In2Ga2Al3As7 in #160 / HSE / calculated electronic band gap 0.99 eV
Rh2Bi2SeS in P21 / PET-OMat-S+D3(BJ) (machine-learned potential) / transverse wave speed c_T in a polycrystalline solid 2.344 km s⁻¹ / Θ_D (elastic) 286.6 K
CuAl2O4 spinel / r2SCAN+D3(BJ)-ATM (remark: doubtful: the cell's symmetry or starting geometry may have kept it from a lower structure) / formation enthalpy -2.52 eV atom⁻¹; vs measured: formation enthalpy -1824 kJ/mol (powder, DSC of the reaction with CO)
CrAl4 in Im-3m / AM05 / volume 17.9 Å³/atom
ordered In0.5Ga0.5N in #115 / PBE0 (remark: doubtful: it includes the strain energy of another functional's geometry) / excess enthalpy over a mechanical mixture of F-43m GaN and F-43m InN 51.61 meV/atom
MgCu2SiS2TeSe in P1 / GGA-PBEsol / polycrystalline shear modulus in the Voigt-Reuss-Hill approximation 25.17 GPa / Hill Young's modulus E_H 67.43 GPa / maximum zone-centre vibrational frequency of the computational cell 470.4 1/cm / excess enthalpy over a mechanical mixture of C2 MgCu2SiS2Se2 and C2 MgCu2SiS2Te2 6.093 meV/atom / polycrystalline Poisson's ratio ν (Hill average) 0.340 / longitudinal sound velocity v_l (polycrystalline) 4.829 km s⁻¹
Ba4PoTe3 in #221, +1.6% biaxial strain in the (001) plane / r²SCAN / volume 46.0 Å³/atom
YCd2SbO6 in R3 / HSE / volume 13.1 Å³/atom